DFT results

chalcopyrite ZnSiAs2 was studied in r2SCAN+rVV10, where its εs equals 12.5.
Within r2SCAN+D4, Ca3Ga3TaSi2O14 (P321, trigonal) is found to have an εs of 24.3. In experiments on Ca3Ga3TaSi2O14 (P321), the static permittivity is 17.5 (in the basal plane, impedance).
BaEr2ZnO5 (Pnma, orthorhombic) was studied in HSE06 hybrid DFT, where its εs equals 19.3. In experiments on it, the static permittivity is 16.3 (ceramic, at 9.9 GHz).
wulfenite (PbMoO4) (I41/a) was studied in B3LYP, where its εs equals 49.4. In the lab, it shows a static permittivity of 34 (along a, 297.5 K).
monoclinic LaPO4 was studied in HSE06+D3, where its εs equals 11.3. Experimentally, it has a static permittivity of 11.1 (ceramic, at microwave frequency).
BaTi4O9 (Pmmn, orthorhombic) was studied in GGA-PBEsol, where its εs equals 57.1. In experiments on it, the static permittivity is 37 (ceramic).
Within BLYP, CdCr2Se4 spinel is found to have an εs of 15.9. When CdCr2Se4 (Fd-3m) is measured, the static permittivity is 14.2 (spinel, 295 K).
Within r2SCAN+D3, with HSE06's ε∞, inverse spinel CuFe2O4 (Imma, orthorhombic) (remark: D3 may have made this false) is found to have an εs of 17.9. In the lab, CuFe2O4 (I41/amd) shows a static permittivity of 8.65 (298 K, real part, at 6.6 cm wavelength, slowly cooled).
scheelite-type KIO4 was studied in HSE06+D3, where its εs equals 5.6. As measured, it has a static permittivity of 5.09 (scheelite structure, polycrystal, 298 K).
perovskite DyFeO3 was studied in r2SCAN, with HSE06's ε∞, where its εs equals 28.1. In experiments on DyFeO3 (Pnma), the static permittivity is 24.2 (along b, 2 K, LCR meter at 27 kHz).
Within r2SCAN meta-GGA, GaSb is found to have an εs of 16.8. When GaSb (F-43m) is measured, the static permittivity is 15.7 (zincblende, 298 K).
chalcopyrite ZnSiP2 (I-42d) was studied in revPBE+D3, where its εs equals 11.9. When it is measured, the static permittivity is 11.2.
Within PBE+D3, orthorhombic KClO4 is found to have an εs of 6.2. In experiments on it, the static permittivity is 5.9 (295 K, dielectric measurement at 2 MHz).
Within PBE0, iron pyrite (FeS2) is found to have an εs of 10.1. In experiments on FeS2 (Pa-3), the static permittivity is 26.31 (infrared reflectivity oscillator fit).
brucite (Mg(OH)2) was studied in HSEsol, where its εs equals 7.4. Experimentally, it has a static permittivity of 8.9 (brucite).
Within r2SCAN+D3, with HSE06's ε∞, CoTiO3 (R-3) is found to have an εs of 20.2. Measurements on it find a static permittivity of 18.96 (powder, 0 K, capacitance at 1 kHz).